{"formula": "Ga2InB3P6", "sg": "R3", "case": "at 3 GPa", "xc": "rev-vdW-DF2", "mass per unit volume [g/cm³]": 4.204, "mean nearest-neighbour distance [Å]": 2.002, "mean distance between the P site and its first-shell neighbors [Å]": 1.945}
{"formula": "hexagonal RhCo", "sg": "#187", "xc": "r2SCAN", "net magnetic moment μ [μ_B/atom]": 1.37}
{"formula": "rhombohedral Cs3LuF3Br3", "sg": "#160", "case": "at 1 GPa", "xc": "PBEsol", "mass per unit volume [g/cm³]": 4.852, "mean nearest-neighbour distance [Å]": 2.585}
{"formula": "monoclinic HfNb2TiC4", "sg": "#12", "xc": "PW91+SOC", "computed band gap [eV]": 0.00}
{"formula": "orthorhombic ZrTaNbN3", "sg": "#44", "case": "-0.5% uniaxial strain along [100]", "xc": "rev-vdW-DF2", "density of states within about 0.2 eV of the Fermi energy [states/eV per atom]": 0.372}
{"formula": "rhombohedral PbBi2TiO6", "sg": "#146", "case": "+2% biaxial strain in the (0001) plane, other dimensions held", "xc": "r2SCAN", "remark": "doubtful", "conduction-band effective mass [mₑ]": 0.89}
{"formula": "tetragonal BaPbTi2O6", "sg": "#99", "xc": "r2SCAN", "cell volume per atom [Å³ per atom]": 12.7}
{"formula": "rocksalt GeSe", "case": "at 3 GPa", "xc": "r2SCAN", "a [Å]": 5.535, "mass per unit volume [g/cm³]": 5.937, "mean nearest-neighbour distance [Å]": 2.768, "shortest Se–neighbor distance in the first coordination shell [Å]": 2.768, "distance from selenium to the furthest atom in its first coordination sphere [Å]": 2.768, "(V − V_0)/V_0 [%]": -4.280, "experiment": "GeSe (Pnma) at ambient pressure: density 5.6 g/cm³; GeSe (high-temperature cubic B1, Fm-3m) at ambient pressure: a = 5.73 Å"}
{"formula": "ZrTiN2", "sg": "P-6m2", "case": "+1.5% biaxial strain in the (0001) plane, other dimensions held", "xc": "PBEsol", "mean nearest-neighbour distance [Å]": 2.199, "shortest Ti–neighbor distance in the first coordination shell [Å]": 2.180, "distance from titanium to the furthest atom in its first coordination sphere [Å]": 2.180}
{"formula": "BC8 C", "xc": "Tersoff (force field)", "B_0 [GPa]": 386, "experiment": "C (diamond, Fd-3m): bulk modulus 442 GPa (ultrasonic measurement)"}
{"formula": "tetragonal HfZrO4", "sg": "#115", "case": "-1.5% uniaxial strain along [001]", "xc": "PET-OMAD-S (machine-learned potential)", "remark": "without LO-TO splitting", "maximum zone-center phonon frequency (no LO-TO splitting) [cm-1]": 654}
{"formula": "rhombohedral Mg2AsI", "sg": "#160", "xc": "LDA", "remark": "doubtful", "harmonic average of the effective mass of holes over crystal directions [mₑ]": 0.303}